Stillinger-Weber (force field) predicts that wurtzite HgSe has an average volume per atom of 28 Å³ per atom. In experiments on HgSe (F-43m), the volume is 27.98 Å³/atom (diffraction). DFT (r2SCAN) predicts that Fe6AlGe2 (P-62m, No. 189) (remark: doubtful) has an average volume per atom of 13 Å³ per atom. MACE-MPA-0 (machine-learned potential) predicts that Ca3Al3Sn2TaO14 (P321, No. 150) has an average volume per atom of 13 Å³ per atom. DFT (PBEsol) gives ordered Al0.625Ga0.375P0.5As0.5 (Cm, No. 8) an average volume per atom of 22 Å³ per atom. DFT (r2SCAN) gives ScCo2TaO6 (R3, No. 146) (remark: doubtful: the cells may be in different spin or electronic states, so their differences needn't come from the stated change) an average volume per atom of 11 Å³ per atom. DFT (PBEsol) gives Ga3Al2N3Sb2 (Cm, No. 8) an average volume per atom of 17 Å³ per atom. PET-OMat-S (machine-learned potential) gives Cs2NaTiCl6 (Fm-3m, No. 225) an average volume per atom of 29 Å³ per atom. SevenNet-0 (machine-learned potential) gives ordered Ta0.5Nb0.5W (Pmmm, No. 47) (-1.5% biaxial strain in the (001) plane) an average volume per atom of 17 Å³ per atom. vdW-DF3-opt1 gives Br (I4/mmm, No. 139) an average volume per atom of 28 Å³ per atom. In experiments on Br (Cmce), the volume is 31.89 Å³/atom (5 K, diffraction). DFT (PBEsol) gives Ta2MnNi (P4/mmm, No. 123) an average volume per atom of 14 Å³ per atom. LAK predicts that Ba2ScBiO6 (Fm-3m, No. 225) has an average volume per atom of 15 Å³ per atom. hybrid DFT (HSE06) gives Ga2SeTe2 (Imm2) an average volume per atom of 30 Å³ per atom.